We ran r²SCAN on KCa2Nb3O10 in P21/m and found that its r2SCAN gap without the coupling is 2.47 eV. In experiments on KCa2Nb3O10 (P21/m), the optical gap is 3.5 eV (at an unstated temperature).
We ran r2SCAN+U on NiRhTaO6 (nickel rhodium tantalum oxide) in No. 102 and found that its electrons per atom (filled shells, Ni 3d) is 8.1, its band centre from the valence band top (filled shells, Ni 3d) is -2.82 eV, its electrons per atom (filled shells, Rh 4d) is 6.7, its band centre from the valence band top (filled shells, Rh 4d) is -3.85 eV, its electrons per atom (filled shells, Ta 5d) is 2.3 and its band centre from the valence band top (filled shells, Ta 5d) is -4.38 eV.
When LiVI4 (lithium vanadium iodide) in No. 2 is calculated with HSE06, the computed band gap is 1.38 eV.
We ran r²SCAN on SrLaCuRuO6 in Pc (remark: elastically unstable) and found that its elastic constant (C46) is -8.4 GPa.
We ran r2SCAN+rVV10 on Cu3P2S8 in No. 164 and found that its shear modulus is 13.6 GPa, its Young's modulus is 33.7 GPa, its Poisson ratio is 0.24, its density is 3.11 g/cm³, its hydrostatic bulk modulus is 21.2 GPa and its universal anisotropy index is 0.41.
When Ba3Si6O12N2 in No. 147 is calculated with r2SCAN + SOC, the valence spin splitting is 0.00 meV, the valence spin splitting coefficient α is 0.00 eV Å, the conduction spin splitting is 0.00 meV and the conduction spin splitting coefficient α is 0.00 eV Å.
We ran r²SCAN on the Pd-Ga-Al compound Pd8GaAl2 in No. 12 and found that its electrons per atom (filled shells, Al 3p) is 1.9 and its band centre from the Fermi level (filled shells, Al 3p) is -4.04 eV.
We ran HSE06 on La2GdB10O19 in No. 5 and found that its computed band gap is 2.73 eV.
We ran r²SCAN on ABW-type CsZnPO4 in No. 14 and found that its electron density of states mass is 0.46 m_e, its effective density of conduction states at 300 K is 7.9e+18 per cm³, its distance to the next conduction band is 0.32 eV, its hole mass is 25 m_e, its hole density of states mass is 17 m_e and its effective density of valence states at 300 K is 1.8e+21 per cm³.
We ran r²SCAN on the Ca-Ag-Al compound CaAgAl2 in No. 166 and found that its volume is 20.1 Å³/atom.
When the In-Ga-Bi compound In6GaBi2 in No. 38 is calculated with r2SCAN+rVV10, the permittivity at 633 nm (ε1) is -28 and the permittivity at 633 nm (ε2) is 33.
When the La-Ni-Au-Sn compound La2Ni3AuSn4 in No. 115 is calculated with r²SCAN, the reflectance (450 nm) is 41 %, the reflectance (550 nm) is 47 %, the reflectance (633 nm) is 50 % and the reflectance (650 nm) is 49 %.